First-principles data

Sr3Li2GeTe2 (space group P-3m1, trigonal) | r²SCAN+rVV10 | average volume per atom 29 Å³/atom
CaNaAsO4 (space group Cmcm, orthorhombic) | r²SCAN+rVV10 | average volume per atom 14 Å³/atom [lab value: CaNaAsO4 (Pnma): volume 14.32 Å³/atom (173 K, diffraction)]
V5Rb3O14 (space group P31m, trigonal) | r²SCAN | average volume per atom 16 Å³/atom [lab value: volume 15.76 Å³/atom (296 K, diffraction)]
Sn3Ag2NiNa3 (space group P-62m, hexagonal) | r²SCAN | average volume per atom 22 Å³/atom
GaIrOsTi (space group Fmm2, orthorhombic), non-spin-polarized | r²SCAN | average volume per atom 14 Å³/atom
V14N15 (space group P-6m2, hexagonal) | r²SCAN | average volume per atom 8 Å³/atom
CuErO2 (space group I41/amd, tetragonal) | HSE | average volume per atom 13 Å³/atom
Y2Fe3Co (space group R-3m) | r²SCAN | average volume per atom 16 Å³/atom